Computed values

Within MACE-MPA-0 (machine-learned potential), Ba2UCoO6 (Fm-3m, no. 225) is found to have a bulk modulus B0 of 98 GPa. Cd3Zn2Se2Te3 (R3m, no. 160) ([1-100]–[0001] shear strain: +4.5%) was studied in r2SCAN, where its calculated lowest direct bandgap equals 0.788 eV. Within r²SCAN+D3(BJ), TiSn3SSe7 (P3m1, no. 156) (at 3 gigapascals) is found to have an a of 3.699 angstrom, a lattice parameter c of 23.29 angstrom, a density of 5.950 g/cc, a mean distance to the closest neighbouring atom of 2.629 angstrom, a shortest Sn–X distance (X in the first shell) of 2.576 angstrom and a maximum distance from Sn to its first-shell neighbors of 2.669 angstrom. Within PET-OMAD-S (machine-learned potential), Cd5S2Te3 (R-3m, no. 166) is found to have a c44 of 31.50 GPa, a νH of 0.329, a longitudinal acoustic velocity (polycrystalline average) of 3.663 km s⁻¹, an aggregate shear-wave velocity VS of 1.850 km s⁻¹ and a θD^el of 214.1 K. Within SevenNet-0 (machine-learned potential), Zr4PtIn3 (P4/mmm, no. 123) is found to have a c44 of 40.81 GPa, a νH of 0.397, a longitudinal acoustic velocity (polycrystalline average) of 3.876 km s⁻¹, an aggregate shear-wave velocity VS of 1.605 km s⁻¹ and a θD^el of 194.7 K. Within TM, MnRhCoSi (F-43m, no. 216) ((001) in-plane biaxial strain of -3%, no out-of-plane cell relaxation) is found to have an electronic density of states near the Fermi level (within about 0.2 eV) of 0.242 states/eV per atom, a mean Fermi speed of 6.391 10⁵ m/s, a spin polarization P close to the Fermi level of 99.79 % and a largest local magnetic moment (spin contribution) of 3.252 Bohr magnetons. Within optB88-vdW, VCuSn2 (P4/mmm, no. 123) (remark: not the ground state; doubtful) is found to have a c13 of 85.62 GPa, a c33 of 153.8 GPa, a c44 of 19.17 GPa, a νH of 0.402, a longitudinal acoustic velocity (polycrystalline average) of 3.978 km s⁻¹ and an aggregate shear-wave velocity VS of 1.610 km s⁻¹. FeRu2Ga (Fm-3m, no. 225) (at 6 gigapascals) was studied in v2-sregTM, where its electronic density of states near the Fermi level (within about 0.2 eV) equals 0.743 states/eV per atom, its mean Fermi speed equals 3.118 10⁵ m/s, its spin polarization P close to the Fermi level equals 74.73 % and its largest local magnetic moment (spin contribution) equals 2.694 Bohr magnetons. In7GaSe5S3 (P3m1) was studied in rVV10, where its mean atomic volume equals 28.9 Å^3/atom. Within rSCAN, WMn2Ge (P4/mmm, no. 123) is found to have an electronic density of states near the Fermi level (within about 0.2 eV) of 0.306 states/eV per atom, a mean Fermi speed of 4.183 10⁵ m/s, a Hill-averaged shear modulus GH of 107.7 GPa, a VRH Young's modulus of 285.2 GPa, a c11 of 447.6 GPa and a c12 of 185.9 GPa. RhCo3Ni2Ga6 (I4/mmm, no. 139) (constrained to the RhCo3Ni2Al6 lattice) was studied in mBEEF, where its electronic density of states near the Fermi level (within about 0.4 eV) equals 0.315 states/eV per atom and its spin polarization P close to the Fermi level equals 15.14 %. Within r2SCAN, Ca2Rh3Pt (R-3m) (at 2.5 GPa) is found to have a relative volume change of -1.686 %. Within HSE06, 27H-SiC (P3m1, no. 156) (under uniaxial strain of -0.5% in the [11-20] direction) is found to have a calculated band gap of 2.81 eV. When unstrained SiC (phase not stated) is measured, the band gap is 2.86 eV (single crystal, 300 K, optical absorption). Cs4TaNb3N8 (P-4, no. 81) was studied in r2SCAN, where its density equals 5.379 g/cc, its mean distance to the closest neighbouring atom equals 2.291 angstrom, its a equals 6.211 angstrom, its lattice parameter c equals 8.830 angstrom and its average of the 4 shortest interatomic distances from the Cs site equals 3.368 angstrom. WRu8 (I4/mmm) was studied in r²SCAN-L, where its electronic density of states near the Fermi level (within about 0.2 eV) equals 1.108 states/eV per atom. La3Sc2In2N7 (I4/mmm, no. 139) was studied in PET-OMat-S (machine-learned potential), where its mean atomic volume equals 15.4 Å^3/atom. UCr2 (Fd-3m, no. 227) was studied in r2SCAN, where its heat of formation equals 0.46 eV per atom. Within LDA, ScInS2 (P63/mmc, no. 194) (remark: doubtful: it includes the strain energy of another functional's geometry) is found to have a heat of formation of -1.41 eV per atom. Within mBEEF, Sc3Si (Pm-3m, no. 221) is found to have an electronic density of states near the Fermi level (within about 0.4 eV) of 1.434 states/eV per atom. C10H10F6BrN2P (C2/m, no. 12) was studied in PET-MAD-S 1.6+D3(BJ) (machine-learned potential), where its heat of formation equals -0.72 eV per atom. Within r²SCAN+D4, C22H18B2 (P21/c, no. 14) (at 2 gigapascals) is found to have a mean atomic volume of 8.1 Å^3/atom. When C22H18B2 (P21/c) at ambient pressure is measured, the volume is 9.31 Å³/atom (108 K, diffraction). Within r2SCAN, Pb2SSe (P4/mmm, no. 123) is found to have a calculated lowest direct bandgap of 0.567 eV. In the lab, PbS0.5Se0.5 (alloy, Fm-3m) shows a band gap of 0.33 eV (300 K). Within PBEsol, SnZn7S7Se (P3m1, no. 156) is found to have a 50th-percentile optical transition energy of 5.053 eV. Cu2CdSnSe3Te (Amm2, no. 38) was studied in PET-OMAD-S (machine-learned potential), where its bulk modulus B0 equals 56 GPa.